DFT results

We ran HSEsol on SbSeI (space group Pnma) (remark: the highest polar mode's) and found that its Γ-point TO mode frequency is 227 cm⁻¹.
When MnNi (space group P4/mmm) is calculated with LDA, the lattice parameter a is 2.438 Å and the c is 3.534 Å. When MnNi (P4/mmm) is measured, a = 2.6, c = 3.55 Å (L1_0, small primitive tetragonal cell).
We ran r²SCAN+D3 on antifluorite dimagnesium silicide and found that its electronic dielectric constant is 12.6. Experiment gives Mg2Si (Fm-3m) an electronic permittivity of 13.3 (300 K, quoted from Madelung's handbook).
When α-elemental bismuth is calculated with r²SCAN+rVV10, the cell volume per atom is 35.5 Å^3/atom. In the lab, it shows a volume of 35.38 Å³/atom (diffraction).
We ran r²SCAN+D4 on marcasite-type OsAs2 and found that its cell volume per atom is 16.9 Å^3/atom. Measurements on it find a volume of 16.66 Å³/atom (298 K, diffraction).
We ran vdW-DF2 on cubic boron nitride and found that its E_f is -1.12 eV per atom. Experimentally, BN (F-43m) has a formation enthalpy of -1.383 eV/atom (powder, 298.15 K, fluorine bomb calorimetry).
When CdSiO3 (space group P21/c) is calculated with PBE+D3, the theoretical smallest valence-to-conduction band separation at the same k-point is 2.74 eV. In the lab, it shows a band gap of 5.1 eV (powder, 10 K, synchrotron UV-VUV luminescence excitation edge).
When Co2 Ge1 Mn1 (space group Fm-3m, No. 225) is calculated with BLYP, the lattice parameter a is 5.823 Å. When it is measured, a = 5.743 Å (L2_1 Heusler, bulk).
When K3SmAs2S8 (space group C2/c) is calculated with vdW-DF-cx, the lattice parameter a is 10.357 Å, the length of lattice vector b is 18.610 Å, the c is 8.835 Å and the crystallographic angle β is 116.98 degrees.
When γ-cuprous iodide (geometry optimized at the r²SCAN+rVV10 level) is calculated with PBE0, the theoretical energy gap is 3.38 eV. When CuI (F-43m) is measured, the band gap is 3.06 eV (sphalerite, 298 K).
We ran r²SCAN+U on wüstite (ferrous oxide) and found that its spin magnetic moment of Fe is 3.37 μ_B. As measured, it has an ordered moment of 4.03 μB (for Fe, for the composition Fe₀.₉₉O, at 8 K, by neutron diffraction, on a powder).
We ran rVV10 on monoclinic perovskite bismuth manganese trioxide (space group C2/c, No. 15) and found that its cell volume per atom is 12.5 Å^3/atom.
When kagome-staircase nickel orthovanadate is calculated with AM05, the C33 is 232 GPa, the C44 is 60.9 GPa and the C66 is 63.2 GPa.
We ran vdW-DF-cx on matlockite-type strontium fluoride chloride (space group P4/nmm, No. 129) and found that its polycrystalline shear modulus G is 27.7 GPa, its isotropic modulus of elasticity E is 70.9 GPa, its isotropic Poisson's ratio is 0.280, its C11 is 92.1 GPa, its C12 is 28.6 GPa and its C13 is 40.9 GPa. In experiments on it, the C11 is 93.8 GPa (ultrasonic and Brillouin scattering) and the C12 is 29.6 GPa (ultrasonic and Brillouin scattering).
When samarium orthoniobate (space group C2/c, No. 15) is calculated with HSEsol (remark: 4f levels left out), the theoretical smallest valence-to-conduction band separation at the same k-point is 5.37 eV. In the lab, it shows a band gap of 4.95 eV (monoclinic fergusonite, powder, UV-vis diffuse reflectance).
When chalcopyrite-type zinc silicon diphosphide is calculated with rev-vdW-DF2, the lattice parameter a is 5.394 Å and the c is 10.504 Å. Experimentally, it has a = 5.398 Å (chalcopyrite, X-ray diffraction).